Simulation summary

- tetragonal dimanganese boride: HSEsol volume 10.9 A^3/atom [measured: volume 9.29 Å³/atom (diffraction)]
- delta-AuSn (space group #194): PBE+D3 lattice parameter along the a axis 4.343 Å, lattice parameter c 5.602 Å [measured: a = 4.322, c = 5.523 Å (NiAs type, 298 K)]
- orthorhombic zinc germanium nitride: vdW-DF2 lattice parameter along the a axis 5.630 Å, b lattice parameter 6.630 Å, lattice parameter c 5.370 Å [measured: a = 5.467, b = 6.446, c = 5.191 Å (powder XRD, on the paper's own axes)]
- Bi2Hg3S2Cl8 (space group #12): r²SCAN0 lattice parameter along the a axis 13.051 Å, b lattice parameter 7.485 Å, lattice parameter c 9.357 Å, β 116.66 degrees [measured: a = 12.938, b = 7.383, c = 9.261 Å (on the paper's own axes)]